PBEsol predicts that Y₃GeN in Pm-3m, cubic (on the lattice of La3GeN) has a density of states N(E) averaged over approximately E_F ± 0.2 eV of 0.713 states/eV per atom.
PET-OMAD-S (machine-learned potential) predicts that ordered Cs₂Zn₀.₅Cd₀.₅SbH in Pm, monoclinic (-0.5% uniaxial strain along [001]) has a volume of 35.8 Å³ per atom.
HSE06 predicts that Mo₅Hf in Cmmm, orthorhombic has an incompressibility of 245 GPa.
r2SCAN predicts that SnGeSb in P-3m1, trigonal has a density of 4.952 g/cm³, a ⟨d_NN⟩ of 2.692 Å, a unit-cell parameter a of 4.256 Å, a c of 13.39 Å and a mean distance d_avg of the 4 nearest atoms from the Sn site of 3.211 Å.
GLLB-SC predicts that SnIn₂PbO₆ in R-3, rhombohedral (at 1.5 GPa) has a computed smallest direct gap of 3.522 eV.
r2SCAN+rVV10 predicts that Mn₃HgSe₃Te in P3m1, trigonal (spins alternating (11-20) planes) has a net spin moment of 0.00 Bohr magnetons per atom.
PBEsol gives Pb₂CdBeAs₄ in I-4, tetragonal a volume of 26.0 Å³ per atom.
HSE06 gives AlRhMg₂ in P6₃/mmc, hexagonal an incompressibility of 89 GPa.
HSE06 predicts that ordered Cd₀.₃₇₅Zn₀.₆₂₅S₀.₇₅Te₀.₂₅ in P3m1, trigonal (+1.6% biaxial strain in the (0001) plane, other dimensions held) has a computed smallest direct gap of 1.157 eV, a strain energy of 5.112 meV/atom and a mean in-plane stress σ_∥ (positive = tensile) of 2.042 GPa.
HSE06 predicts that MnFe2In in P4/mmm has a net spin moment of 2.53 Bohr magnetons per atom.
LDA gives indium telluride chloride in C2/m, monoclinic (remark: doubtful: it includes the strain energy of another functional's geometry) a ΔE_f of -0.76 eV/atom.
r2SCAN predicts that FeV₄Te₄ in I4/m, tetragonal has a ΔE_f of -0.35 eV/atom.
HSE06 gives In2S3 in R-3c (-0.75% uniaxial strain along [0001]) a unit-cell parameter a of 6.599 Å, a c of 17.53 Å, a density of 4.910 g/cm³, a ⟨d_NN⟩ of 2.557 Å, a d_min(S–first shell) of 2.557 Å and a largest S–ligand distance in the first coordination shell of 2.704 Å. Measurements on unstrained In2S3 (I41/amd) find a density of 4.63 g/cm³. Measurements on unstrained In2S3 (R-3c) find a = 6.561, c = 17.57 Å (diffraction).
rSCAN gives θ-CuAl₂ in I4/mcm, tetragonal (remark: doubtful: it includes the strain energy of another functional's geometry) a ΔE_f of -0.16 eV/atom. As measured, it has a formation enthalpy of -9.75 kcal/mol, or -0.141 eV/atom (298 K).
r2SCAN predicts that Ti4IrCo in P4/mmm (+2.4% shear strain between [100] and [001]) (remark: doubtful) has a maximum atom-resolved spin moment of 1.105 μ_B.
PBEsol predicts that SnAgMn₂S₄ in I-4, tetragonal has a density of states N(E) averaged over approximately E_F ± 0.2 eV of 0.555 states/eV per atom and a maximum atom-resolved spin moment of 3.737 μ_B.
SCAN+rVV10 predicts that In₂Pt in I4/mcm, tetragonal has a ΔE_f of -0.50 eV/atom.
r2SCAN gives ordered CoNiGe₀.₅Si₀.₅ in P4mm, tetragonal (on the lattice of Pt2Ni2GeSi) an incompressibility of 99 GPa.
HSE06 predicts that ordered Ba₃Si₀.₅Ge₀.₅O in P4/mmm, tetragonal has a computed energy band gap of 0.00 eV.
PBEsol gives ZrSeS in P-4m2, tetragonal (+0.5% uniaxial strain along [100]) a volume of 23.9 Å³ per atom.
PBEsol predicts that silver metasilicate in P2₁2₁2₁, orthorhombic (+1.5% biaxial strain in the (001) plane, other dimensions held) has a computed energy band gap of 0.59 eV.
LDA gives ordered Mg₀.₂Hg₀.₄Zn₀.₄S in C222₁, orthorhombic (remark: doubtful: it includes the strain energy of another functional's geometry) a ΔE_f of -0.73 eV/atom.
SevenNet-0 (machine-learned potential) gives Sr₄Si₃O₁₀ in I4/mmm, tetragonal a second-order elastic constant C44 of 103.2 GPa, a Poisson's ratio ν_H in the Hill approximation of 0.241, a longitudinal wave velocity of the polycrystalline aggregate of 7.274 km/s, a v_t (polycrystal) of 4.250 km/s and a Debye temperature Θ_D from the average sound velocity of 631.0 K.
OFR2 gives Zr5Te4 in I4/m (+0.8% biaxial strain in the (001) plane) a density of states N(E) averaged over approximately E_F ± 0.2 eV of 0.648 states/eV per atom.